DFT results

(100)-oriented Ir$_{2}$EuSi$_{2}$ surface (space group I4/mmm, tetragonal), 8.1-Å-thick slab by r²SCAN → work function 4.20 eV
Zn$_{3}$YMg$_{3}$ (space group P6$_{3}$/m, hexagonal), neutral magnesium on the yttrium site (Mg$_{\mathrm{Y}}$), vs. pure elements, 28 atoms/cell by r²SCAN → defect formation energy 1.09 eV
Nd2O2S (space group P-3m1), (10-11) surface, 6.0 Å film by r²SCAN (remark: doubtful: the cell isn't fully relaxed) → largest spin moment on one atom 2.890 μB
Y2ScGa9 (space group P4/mmm) by optPBE-vdW → density of states within about 0.4 eV of the Fermi level 0.379 states/eV per atom
Cr2B (space group I4/mcm) by r²SCAN → volume 9.2 Å³/atom; vs experiment: volume 9.67 Å³/atom (diffraction)
(010)-oriented WZrMn$_{2}$O$_{8}$ surface (space group Cmmm, orthorhombic), 3.5-Å-thick slab by GGA-PBEsol (remark: not the ground state) → ionization energy 7.02 eV
RbK5As2 (space group P3m1), (11-20) surface, 5.8 Å film by GW (G₀W₀@r2SCAN) → calculated smallest direct gap 0.678 eV
MnB2SnO6 (space group R-3), Si substituting for B, 1 in 8 by r²SCAN → net spin moment of the cell 19 μB, largest spin moment on one atom 4.396 μB
KB$_{2}$SbO$_{6}$ (space group R$\bar{3}$, rhombohedral), neutral oxygen self-interstitial (O$_{\mathrm{i}}$), vs. pure elements, 40 atoms/cell by BEEF-vdW (remark: doubtful: it includes the strain energy of another functional's geometry) → defect formation energy 1.92 eV
NiPt$_{2}$TiZr$_{2}$Ge$_{3}$ (space group Imm2, orthorhombic) by MACE-MPA-0 (machine-learned potential) → shear modulus (Hill average) 58.81 GPa, Young's modulus (Hill average) 156.6 GPa, highest zone-centre vibration of the computed cell 248.6 cm⁻¹, energy of mixing from Ti3Pt2NiGe3 and Zr3Pt2NiGe3 in the Imm2 structure 11.11 meV/atom, Poisson's ratio (Hill average) 0.332, longitudinal speed of sound in a polycrystal 5.095 km/s
(11$\bar{2}$0)-oriented Ru$_{2}$SrO$_{6}$ surface (space group P$\bar{3}$1m, trigonal), 10.5-Å-thick slab by GGA-PBEsol → surface energy 0.84 J/m2
CaRbCsH$_{4}$ (space group Cmcm, orthorhombic) by MACE-MPA-0+D3(BJ) (machine-learned potential) → volume 21.3 Å³/atom
ZnSnMg$_{2}$O$_{4}$ (space group Pm, monoclinic), bismuth on the tin site (Bi$_{\mathrm{Sn}}$), 1 in every 4 substituted by optB88-vdW (remark: doubtful: it includes the strain energy of another functional's geometry) → substitution energy 1.35 eV
Al$_{5}$Cu$_{7}$Ti (space group C2, monoclinic), silicon on the aluminum site (Si$_{\mathrm{Al}}$) (next to 6 Cu), 1 in every 10 substituted by GGA-PBEsol → density of states within about 0.4 eV of the Fermi level 0.361 states/eV per atom
BaPd4Ge4 (space group I4/m), (001) surface, 7.2 Å film by SCAN+rVV10 → density of states within about 0.2 eV of the Fermi level 0.496 states/eV per atom
(110)-oriented ZnZrSc$_{4}$ surface (space group P4/mmm, tetragonal), 9.1-Å-thick slab by HSE → work function 3.03 eV